First-principles data

Al5InGa2Sb2As6 (space group Pm, No. 6), -1% uniaxial strain along [010] by MACE-MPA-0 (machine-learned potential) -> volume 25 Å³/atom
delta-tungsten mononitride by DFT-PBE -> volume 10 Å³/atom; vs measured: volume = 10.23 Å³/atom (diffraction)
CoAgAl (space group I4mm), +1.6% uniaxial strain along [001] by PET-OMAD-S (machine-learned potential) -> volume 13 Å³/atom
PtCd2Zn (space group P4/mmm, No. 123), +2% uniaxial strain along [001] by DFT-PBEsol -> volume 17 Å³/atom